First-principles data

C14 Cr2Ti [No. 194] by r²SCAN → volume 13.2 Å³/atom; vs measured: volume = 14.05 Å³/atom (diffraction)
TaMoSe4 [P-6m2] by r2SCAN+rVV10 → density 7.63 g/cm³, energy above competing phases 14 meV/atom, cohesive energy 5.02 eV/atom, states at Fermi level 0.25 per eV per atom
UOsPN [P4/nmm] by r²SCAN → net moment 0.44 μB/atom
AsMn2O2PY2 [No. 99] by r²SCAN → energy of formation -2.18 eV/atom
GeI4 [No. 217] by rev-vdW-DF2 → energy of formation -0.18 eV/atom; vs measured: GeI4 (Pa-3): formation enthalpy = -141.8 kJ/mol, or -0.2939 eV/atom (298 K)
ScMg5Pt6Sn3 [P3m1] by GGA-PBE → energy of formation -0.78 eV/atom
Hf3InN [No. 221] by r²SCAN → energy of formation -0.81 eV/atom
As2Be3 [No. 122] by r²SCAN → net moment 0.00 μB/atom
BaC2 [No. 15] by r2SCAN+rVV10 → net moment 0.00 μB/atom
CaN2Th [No. 166] by HSE06+D3 → volume 16.1 Å³/atom
Cl4H2O2 [No. 14] by PET-MAD, harmonic (on a structure that the potential relaxed and DFT didn't) → lowest optical phonon at Γ (negative if imaginary) by a learned potential -20 cm⁻¹, highest phonon at Γ without the LO shift by a learned potential 3561 cm⁻¹, lowest phonon among the waves that double the cell (negative if imaginary) by a learned potential -28 cm⁻¹, most imaginary phonon (negative, or 0 if there is none) by a learned potential -28 cm⁻¹, top of the phonon spectrum by a learned potential 3561 cm⁻¹
CoCrSb2 [No. 164] by r²SCAN → net moment 0.87 μB/atom
Co3MnY2 [No. 166], double counting: fixed, kelvin: 600 by PBEsol+DMFT at 600 K with a fixed double counting, paramagnetic → paramagnet's gap by DMFT 0.0 eV, paramagnet's largest lasting local moment along one axis by DMFT 3.0 μB, largest instantaneous local moment along one axis by DMFT 3.31 μB
RbMnF4 [P21/c], transition: Curie by PBE force theorem → Curie-Weiss temperature by the force theorem 29 K
Be2F13Ni3 [No. 2] by r2SCAN+U → volume 11.5 Å³/atom
YAgOSe [P4/nmm] by HSE → calculated least direct gap 2.01 eV
CsSb2Sc [No. 187] by r²SCAN → net moment 0.00 μB/atom
FeO4P [No. 21] by r²SCAN → largest atomic moment 3.75 μB, magnetisation 0.00 T, lead of parallel spins over the best other order -48 meV per magnetic atom; vs measured: FeO4P (Pnma): ordered moment = 4.15 μB (for Fe, at 2 K, by neutron diffraction, on a powder)
Br2Cl10Fe5 [No. 10] by r2SCAN+U+rVV10 → volume 23.3 Å³/atom
BaGe4K2 [No. 160] by HSE → calculated band gap 1.29 eV
K3O4V [No. 62], treated as non-magnetic by r2SCAN+U → density 2.77 g/cm³
Cl6Mn2Ni [No. 58] by r2SCAN+U → energy above competing phases 36 meV/atom
Ba2F6LiNa [No. 148] by r²SCAN → energy of formation -3.70 eV/atom
FeMn6Ru [No. 166] by r²SCAN → volume 13.4 Å³/atom
CrF3 [No. 167] by r2SCAN+U with spin-orbit coupling → canting angle 4.68 °, weak moment per magnetic atom 0.240 μB
AlAsO3 [P-31c] by HSE → calculated band gap 5.03 eV
H2SeSi [No. 14] by r2SCAN+D4 → volume 16.4 Å³/atom
Hf2InNbO8 [No. 3] by r2SCANh → energy of formation -3.15 eV/atom
AsCl5 [No. 59] by HSE → calculated least direct gap 2.64 eV
BeF6KMn [No. 15] by HSE → calculated band gap 4.79 eV
Sc2Ti2B5C [P-3m1], pair: Sc Ti by a learned potential → cost of the cheapest exchange of two atoms by a learned potential 0.09 eV, height of the lowest other order in a small cell by a learned potential 1 meV per atom
F3OV2 [No. 4] by r2SCAN+U → density 4.16 g/cm³